SOGGA predicts that ordered In0.5Ga0.5Sb [P-4m2, No. 115] ((2+2) SL) has a volume of 31 Å³/atom. r2SCAN+D3(BJ) predicts that WMo3Se8 [P-6m2] (+1.5% uniaxial strain along [11-20], other dimensions held) (remark: without LO-TO splitting) has an ω_max(Γ) of 354 cm-1. r2SCAN+D3(BJ) predicts that Sb4Se3 [R-3m, No. 166] (-2% uniaxial strain parallel to [1-100]) has a mean ε_trans of 0.848 %. PET-OMat-S+D3(BJ) (machine-learned potential) predicts that ordered Mg0.2Cd0.2Zn0.6O [R3m, No. 160] has a bulk modulus of 121 GPa. vdW-DF-cx predicts that Sc8Zr2MgZn [I4/mmm] (remark: doubtful: it includes the strain energy of another functional's geometry) has a ΔE_f of 0.0 eV per atom. r2SCAN predicts that CaLa2Zn3 [P4/mmm, No. 123] has a ΔE_f of -0.3 eV per atom. PBEsol predicts that ordered Sr0.5Ca1.5Bi3 [C2, No. 5] has a bulk modulus of 41 GPa. LDA gives GeSc2Te4 [R-3m, No. 166] (+1.5% biaxial strain parallel to (0001), zero out-of-plane strain) a computed band-gap energy of 0.7 eV. HSE06 gives ordered NaHgTe0.5Se0.5 [C2/m, No. 12] (remark: doubtful: it relaxed to a cell whose proportions differ from the given one's by over 8%) a volume of 33 Å³/atom. CHGNet 0.3.0 (machine-learned potential) gives ordered Ga0.25In0.75As [P-3m1, No. 164] (+3% shear deformation between [1-100] and [0001]) (remark: without LO-TO splitting) an ω_max(Γ) of 121 cm-1. PET-MAD-S 1.6 (machine-learned potential) gives SrRh4P3 [P4/mmm] a volume of 17 Å³/atom. r2SCAN predicts that CaAl2C2 [P-3m1, No. 164] has a harmonic average of the effective mass of holes over crystal directions of 0.476 m_0, a shear modulus (VRH average) of 117.5 GPa, a Young's modulus E in the Hill approximation of 272.1 GPa, an elastic constant C11 of 315.8 GPa and an elastic constant C12 of 58.12 GPa. PET-OMat-S (machine-learned potential) predicts that Au3PSSe3 [Cm] has a shear modulus (VRH average) of 12.47 GPa, a Young's modulus E in the Hill approximation of 31.86 GPa, a VRH Poisson's ratio of 0.278, a longitudinal wave velocity of the polycrystalline aggregate of 2.345 km s⁻¹, a polycrystalline transverse sound velocity of 1.301 km s⁻¹ and a θ_D from the mean sound velocity of 147.3 K. HSE06 predicts that ordered Sr0.5Ca0.5SnO3 [Amm2, No. 38] has a computed band-gap energy of 4.3 eV. r2SCAN predicts that Ca2Ir2GaSi [P4mm, No. 99] has a unit-cell edge length a of 4.200 Å, a lattice constant c of 6.924 Å, a crystal density of 7.647 g/cm³, a mean NN distance of 2.639 Å and an average distance between Ir and its 4 nearest neighbours of 2.470 Å. LDA predicts that MgCd2S3 [P3m1, No. 156] has a computed band-gap energy of 1.4 eV. HSE06 gives Ti4CO [P2/m, No. 10] (constrained to the Zr4CO lattice) a computed band-gap energy of 0.0 eV. LDA gives TiCuCoAl [F-43m] (on the lattice of TiIrCoAl) a computed band-gap energy of 0.0 eV. SG4 gives In2AlP2As [P-3m1] a volume of 19 Å³/atom. PBEsol gives RbAuO2 [C2/m] (on the lattice of KAuO2) a median of the energy distribution of optical transitions of 6.236 eV. PET-MAD-S 1.6 (machine-learned potential) predicts that chalcopyrite CuInS2 has a volume of 21 Å³/atom. Measurements on it find a volume of 21.04 Å³/atom (diffraction). PET-OMAD-S (machine-learned potential) gives Nb2V3Al [R-3m, No. 166] a bulk modulus of 159 GPa. mTASK gives ordered Mg0.25Cd0.25Zn0.5Te [P-4m2, No. 115] a CBM effective mass of 0.18 m_0. r2SCAN gives Ca4LaB3O10 [Cm, No. 8] (pressure: 5 GPa) a volume of 12 Å³/atom. In experiments on Ca4LaB3O10 (Cm) at ambient pressure, the volume is 13.01 Å³/atom (diffraction).